First-principles data

Calculations on NaNi2O4 in P21/m with r2SCAN+U yield a density of 4.43 g/cm3 and an energy above the convex hull of competing phases of 5 meV/atom.

With r2SCAN meta-GGA, we obtain for the sodium manganese nitride Na3Mn4N4 in P4/mmm a volume of 14.0 Å^3/atom.

With r2SCAN meta-GGA, we obtain for Ba2OS in R-3m a volume of 26.6 Å^3/atom.

Experiment gives Mn0.5Cr0.5O2 (alloy, orthorhombically distorted rutile, CaCl2 type, Pnnm) a saturation moment per atom of 0.107 μB. Calculations on the manganese chromium oxide MnCrO4 in P21/c with r2SCAN+U yield a largest atomic magnetic moment of 2.66 Bohr magnetons, a saturation magnetic polarisation Js of 1.04 T and a FM stabilisation energy against the most favourable competing order of 3 meV per magnetic atom.

With r2SCAN meta-GGA, we obtain for the thallium copper fluoride TlCuF3 in Pm-3m a net magnetic moment μ of 0.20 Bohr magnetons per atom.

Calculations on the titanium rhenium phosphide TiReP in Pnma (NM calculation) with r2SCAN meta-GGA yield a density of 10.35 g/cm3, a cohesive energy per atom of 6.03 eV atom⁻¹ and a total DOS at the Fermi energy of 0.467 per eV per atom.

With r2SCAN meta-GGA, we obtain for the rubidium zinc indium phosphide RbZnIn2P3 in Ama2 a net magnetic moment μ of 0.00 Bohr magnetons per atom.

Calculations on W2Re5B4 in R-3m with GGA-PBE yield a volume of 12.2 Å^3/atom.

Measurements on CaV2O6 (C2/m) find a bulk modulus of 49.1 GPa (powder, high-pressure synchrotron X-ray diffraction). Calculations on the calcium vanadium oxide CaV2O6 in C2/m with HSE06 hybrid DFT yield a HSE06 bulk modulus of 40 GPa, a G_HSE06 of 27 GPa and a HSE06 Young's modulus of 66 GPa.

With r2SCAN meta-GGA, we obtain for Hf6P2N in C2/m a net magnetic moment μ of 0.00 Bohr magnetons per atom.

With vdW-DF3-opt2, we obtain for SrIBr in Pnma a net magnetic moment μ of 0.00 Bohr magnetons per atom.

Calculations on the strontium bismuth iron oxide Sr2BiFeO6 in R32 (double counting: following, kelvin: 600) with PBEsol+DMFT at 600 K yield a spectral weight on magnetic ions normalised to the total at the poorer edge of the DMFT energy gap, assigned 0 if there is no gap or a broad band sets it of 0.0 %.

With r2SCAN+U, we obtain for the rubidium manganese fluoride Rb2MnF4 in I-42m a largest atomic magnetic moment of 4.04 Bohr magnetons, a saturation magnetic polarisation Js of 0.31 T and a FM stabilisation energy against the most favourable competing order of 0.0 meV per magnetic atom.

With DD-r2SCANH with spin-orbit coupling, we obtain for BaCdOS in P63mc a theoretical bandgap energy of 3.81 eV.

With r2SCAN+D4, we obtain for the tantalum niobium bromide TaNb2Br7 in I4/mmm (NM calculation) a theoretical bandgap energy of 0.28 eV.

Calculations on Lu2BiO3F3 in Imm2 with HSE06 hybrid DFT yield a theoretical min. direct gap of 5.06 eV, a density of 9.07 g/cm3 and an energy above the convex hull of competing phases of 37 meV/atom.

With r2SCAN+rVV10, we obtain for NaIn3S4 in I422 a volume of 23.5 Å^3/atom.

With r2SCAN+rVV10, we obtain for Sr2BiTe2 in Pmn21 a heat of formation of -1.59 eV atom⁻¹.

With r2SCAN+U, we obtain for the scandium vanadium oxide Sc2V5O8 in P2 (remark: the magnetic order is undecided) a largest atomic magnetic moment of 2.16 Bohr magnetons, a saturation magnetic polarisation Js of 0.00 T and a FM stabilisation energy against the most favourable competing order of -245.5 meV per magnetic atom.

With GGA-PBE, we obtain for CsGeF5 in Fmm2 a theoretical bandgap energy of 5.75 eV.

Calculations on the Zr-Mn-Tl-Al compound Zr2Mn2TlAl in Cmcm with GGA-PBE yield a volume of 18.1 Å^3/atom.

Calculations on ordered MgTe0.25Se0.75 in I-42m with HSEsol yield a volume of 27.5 Å^3/atom.

Measurements on Bi2O3 (alpha, monoclinic, P21/c) find a bulk modulus of 85.4 GPa (powder, 300 K, high-pressure synchrotron XRD). Calculations on the bismuth oxide Bi2O3 in Pnma with r2SCAN+rVV10 yield a bulk modulus B0 of 31 GPa.

Calculations on the calcium manganese oxide CaMnO3 in R-3c with HSE06 hybrid DFT yield a lowering of the HSE06 energy gap when all spins are set parallel of 0.87 eV and a HSE06 energy gap of the FM spin configuration of 1.62 eV.